DFT results

Crystal & Space group & System & Method & Remark & Result & experiment \\
\hline
BaAl2Se4 & I422 & - & rSCAN & - & calculated band gap 3.61 eV & - \\
spinel MgV$_2$O$_4$ & - & uniaxial [001] strain of -0.8% & PBEsol & not the ground state & net magnetic moment μ 0.54 μB/atom & - \\
Ti$_5$Te & Cmmm & at p = 8 GPa & PBEsol & - & atomic volume 16.0 Å3/atom & - \\
Zr$_6$AlGa$_2$C$_3$ & C2/m & - & PBEsol & - & enthalpy of formation -0.76 eV atom⁻¹ & - \\
cubic MnZrF$_6$ & - & - & HSE06 & - & a-axis length 8.254 angstrom; ρ 3.073 g/cm3; mean nearest-neighbour distance 2.022 angstrom; minimum first-shell coordination distance d$_{min}$ of F 2.009 angstrom; distance from F to its farthest first-shell neighbor 2.118 angstrom & a = 8.17 Å (cubic, ordered ReO3 type, X-ray powder diffraction), density = 3.177 g/cm³ (cubic, ordered ReO3 type, X-ray density) \\
NiCo$_2$Si$_3$ & P4/mmm & - & r2SCAN & doubtful: it includes the strain energy of another functional's geometry & enthalpy of formation -0.28 eV atom⁻¹ & - \\
TiNbNi$_2$Zn$_2$ & P-3m1 & at p = 20 GPa & r2SCAN & without LO-TO splitting & top zone-centre optical mode 364 cm⁻¹ & - \\
MoRu2Ni & P-6m2 & at 1.5 GPa & HSE06 & - & calculated band gap 0.00 eV & - \\
ordered CdS$_{0.5}$Se$_{0.5}$ & P-4m2 & biaxially strained by +4.5% in the (110) plane & LDA & - & atomic volume 25.7 Å3/atom & - \\
TaNi$_2$Si$_2$ & I4/mmm & - & LDA (VWN) & - & average DOS within approximately ±0.2 eV of the Fermi level 0.495 states/eV per atom & - \\
La2InCuSi2 & P-6m2 & - & r2SCAN & doubtful & free-carrier plasma energy in the c direction 1.048 eV & - \\
ordered Ga$_{0.375}$Al$_{0.625}$As$_{0.5}$Sb$_{0.5}$ & R3m & - & PBE0 & - & calculated band gap 1.20 eV & - \\
Mn$_3$Si & Fm-3m & uniaxial [001] strain of -1.2% & AM05+SOC & doubtful & average DOS within approximately ±0.2 eV of the Fermi level 1.052 states/eV per atom; maximum site-projected spin moment 2.163 μ_B; maximum magnitude of the site-projected orbital moment 0.014 μ_B & unstrained Mn3Si (Fm-3m): ordered moment = 0.19 μB (single crystal, for Mn, single-crystal neutron diffraction) \\
ordered In$_{0.5}$Al$_{0.25}$Ga$_{0.25}$S & P1 & - & LDA & - & enthalpy of formation -0.76 eV atom⁻¹ & - \\
Hf$_4$ZnGeC$_2$ & P-6m2 & - & PET-OMAD-S (machine-learned potential) & - & lowest zone-centre optic mode frequency (negative when imaginary) 47.67 cm⁻¹ & - \\
Cs4AuCuAs2 & C2/m & - & r2SCAN & - & atomic volume 35.8 Å3/atom & - \\